DFT results

When wurtzite MgS (P63mc) is calculated with PET-OMAD-S (machine-learned potential), the G_VRH is 15.41 GPa, the E_Hill is 42.32 GPa, the elastic modulus C11 is 78.72 GPa, the elastic modulus C12 is 48.29 GPa, the elastic modulus C13 is 44.78 GPa and the elastic modulus C33 is 69.58 GPa.
We ran SevenNet-l3i5 (machine-learned potential) on KSbP2 (Fd-3m) and found that its lowest zone-centre optic mode frequency (negative when imaginary) is -131.5 cm⁻¹.
We ran rev-vdW-DF2 on PbGeO2 (P4mm) and found that its directional harmonic mean hole mass ⟨1/mh*⟩⁻¹ is 1.267 m_e, its G_VRH is 19.59 GPa, its E_Hill is 50.92 GPa, its elastic modulus C11 is 86.59 GPa and its elastic modulus C12 is 82.36 GPa.
We ran SevenNet-0 (machine-learned potential) on LaSm (R-3m) and found that its θD from the mean sound velocity is 81.01 K.
When Sn2Si6C7Ge (P3m1) (+1.6% biaxial strain in the (0001) plane) is calculated with GFN1-xTB (tight binding), the DOS near EF (about ±0.4 eV) is 0.038 states/eV per atom, the E(ε) − E(0) is 7.133 meV atom⁻¹ and the average of the two in-plane principal stresses (tension taken as positive) is 5.373 GPa.
We ran PBEsol on AlAg2Li (Fm-3m) and found that its DOS near EF (about ±0.2 eV) is 0.268 states/eV per atom and its average vF is 12.22 10⁵ m/s.
When Pd2GeSi (P4/mmm) is calculated with PBEsol, the cell volume per atom is 14.8 A^3/atom.
We ran RPBE on PbGe3 (P-6m2) and found that its cell volume per atom is 29.6 A^3/atom.
When Ga4CdMgO8 (F-43m) is calculated with LDA, the cell volume per atom is 10.8 A^3/atom.
We ran PBEsol on Nb2O5 (Pmmn) (-1% uniaxial strain along [001]) and found that its longest Nb–X distance (X = first-shell neighbor) is 2.196 angstrom and its mean ε_trans is 0.161 %.
When SnPbCs2Br6 (P4/mmm) (under uniaxial strain of +2.4% in the [100] direction) is calculated with CHGNet 0.3.0 (machine-learned potential), the E(ε) − E(0) is 1.204 meV atom⁻¹ and the uniaxial stress σ (positive in tension) is 0.367 GPa.
When Mn3RuSe8 (R-3) is calculated with PBE, the DOS near EF (about ±0.4 eV) is 0.486 states/eV per atom, the spin polarization around the Fermi energy is -84.38 % and the largest local magnetic moment (spin contribution) is 1.190 μB.
We ran MACE-MPA-0 (machine-learned potential) on Ti2Nb2CN (Pm) and found that its K0 is 216 GPa.
We ran PBEsol on Sn2ZnCdCu4S8 (P-42m) (+0.5% (001) biaxial strain) and found that its lattice strain perpendicular to the (001) planes is -0.648 %.
We ran PBEsol on Al5Ni3 (P4/mmm) (-2% (001) biaxial strain) and found that its cell volume per atom is 12.6 A^3/atom.
We ran PBE on Hf3Si3N8 (R3) and found that its K0 is 155 GPa.
When Ge2Sb2S5 (Cm) is calculated with r2SCAN, the ΔHf is -0.20 eV/atom.
When MoWO6 (P21) is calculated with PBEsol, the cell volume per atom is 13.7 A^3/atom.
When TaLi5O5 (C2/m) (under uniaxial strain of +1.6% in the [100] direction) is calculated with PBE (remark: doubtful), the electron effective mass m* is 0.98 m_e.
We ran HSE03 on an isolated sheet of PbSe (remark: doubtful) and found that its calculated direct band gap is 1.549 eV.
We ran PBE+SOC on GaAgRe2 (P4/mmm) (external pressure of 8 GPa) and found that its DOS near EF (about ±0.2 eV) is 0.844 states/eV per atom and its average vF is 4.060 10⁵ m/s.
When InAuSe2 (P3m1) is calculated with SevenNet-0 (machine-learned potential) (remark: without LO-TO splitting), the top zone-centre optical mode is 173 cm⁻¹.
We ran MACE-MPA-0+D3(BJ) (machine-learned potential) on ferroelectric TaLiO3 and found that its ΔHf is -2.93 eV/atom. In the lab, it shows a formation enthalpy of -1416 kJ/mol (rhombohedral, powder, 298 K, oxide melt solution calorimetry with thermochemical cycle).
When Sr2SnTiO6 (I4/m) is calculated with r2SCAN, the cell volume per atom is 12.6 A^3/atom.
When CdZnSe2 (P3m1) is calculated with PBE (remark: doubtful), the mean clamped-ion dielectric constant is 7.933.
We ran HSE06 on HfSSe (P3m1) and found that its calculated energy band gap is 1.40 eV.
When NiAg (P4/mmm) (under uniaxial strain of -1.2% in the [001] direction) is calculated with EAM (force field), the cell volume per atom is 14.5 A^3/atom.
When PtSnS2Se2 (P3m1) (under uniaxial strain of +2.4% in the [1-100] direction) is calculated with MACE-MPA-0+D3(BJ) (machine-learned potential), the E(ε) − E(0) is 4.313 meV atom⁻¹ and the uniaxial stress σ (positive in tension) is 2.616 GPa.
When InGaSeTe (R3m) (-3% biaxial strain in the (0001) plane) is calculated with PBE+D3(BJ), the a is 3.929 angstrom, the c is 25.59 angstrom, the theoretical density is 5.694 g/cc, the mean nearest-neighbour (NN) spacing is 2.614 angstrom, the shortest center-to-vertex distance in the Te coordination polyhedron is 2.781 angstrom and the longest Te–X distance (X = first-shell neighbor) is 2.781 angstrom.
When In4GaP5 (Imm2) (external pressure of 0.5 GPa) is calculated with PBE, the cell volume per atom is 25.2 A^3/atom.
We ran PBEsol on BiFe2LaO6 (R32) and found that its magnetization M is 0.60 μB/atom.
When C2Si3O10 (C2) is calculated with PBE, the cell volume per atom is 15.5 A^3/atom.